DFT results

compound	space group	case	theory	average volume per atom [Å3/atom]	measured
2H-WSeS	-	-	r2SCAN meta-GGA	20.3	-
Sc15As8	P-4m2	-	r2SCAN meta-GGA	20.2	-
ZnTiN$_{2}$	No. 9	-	r2SCAN+rVV10	11.9	-
V$_{3}$Te	No. 223	-	r2SCAN meta-GGA	14.6	-
Mg$_{3}$ZnS$_{4}$	No. 31	-	r2SCAN meta-GGA	21.8	-
Cs$_{16}$Ag$_{8}$Bi$_{7}$AuCl$_{48}$	No. 139	-	r2SCAN meta-GGA	31.3	-
Ce3Zr9C8N4	Pmm2	-	r2SCAN meta-GGA	13.8	-
HgMo$_{7}$Si$_{14}$N$_{28}$	No. 174	-	r2SCAN meta-GGA	13.9	-
Sc$_{3}$Ni$_{8}$Pt	No. 160	-	r2SCAN meta-GGA	13.0	-
Be8Hf9Te8	P-3m1	-	r2SCAN+rVV10	20.7	-
Nd$_{4}$Sm$_{2}$O$_{9}$	No. 12	-	r2SCAN meta-GGA	15.6	-
W$_{7}$Zn	No. 229	-	r2SCAN meta-GGA	15.6	-
Zn$_{8}$Hf$_{12}$N$_{9}$	No. 143	spin polarization neglected	r2SCAN meta-GGA	13.6	-
Lu$_{3}$Al$_{3}$Ti$_{2}$O$_{12}$	No. 230	-	r2SCAN meta-GGA	11.2	-
Sc4Si2N	Pbam	-	DFT (PBEsol)	17.5	-
SnP2S6	R3	-	HSE06+D3	21.5	-
Rb$_{2}$NaCeF$_{6}$	No. 225	-	r2SCAN+U	18.5	-
Ca$_{3}$Gd$_{10}$Zr$_{3}$S$_{24}$	No. 10	-	r2SCAN meta-GGA	25.6	-
Zr$_{15}$Ni$_{16}$Sn$_{14}$Sb$_{2}$	No. 42	-	r2SCAN meta-GGA	19.4	-
Ca$_{4}$La$_{6}$IrPd$_{39}$Al$_{10}$	No. 25	-	r2SCAN meta-GGA	16.7	-
Cs2TiP4O13	P-1	-	HSE06 hybrid DFT	16.5	volume = 15.60 Å³/atom (diffraction)
RbHf$_{2}$B$_{6}$	No. 57	-	r2SCAN meta-GGA	16.1	-
Ba$_{7}$Zn$_{2}$In$_{4}$Sn$_{6}$Br$_{2}$	No. 166	-	r2SCAN+rVV10	33.9	-
HgCdSi$_{2}$As$_{4}$	No. 82	-	r2SCAN meta-GGA	24.0	-
Rb6Cu3MnTa2Se4S8	Fddd	-	r2SCAN meta-GGA	28.9	-
Li3Sr2CuSi2O8	P21212	-	r2SCAN meta-GGA	11.4	-
TiNbO$_{4}$	No. 14	-	r2SCAN meta-GGA	11.2	-
BaCu$_{2}$Te$_{2}$	No. 139	-	r2SCAN meta-GGA	25.9	-
In$_{4}$GaAs$_{5}$	No. 82	-	HSE06 hybrid DFT	27.3	-
Cu$_{2}$NiSi	No. 11	-	r2SCAN meta-GGA	11.2	-
Rb$_{4}$In$_{2}$SnTa$_{2}$O$_{12}$	No. 164	-	r2SCAN meta-GGA	14.1	-
YSc$_{15}$SnSi$_{15}$O$_{56}$	No. 167	-	r2SCAN meta-GGA	9.4	-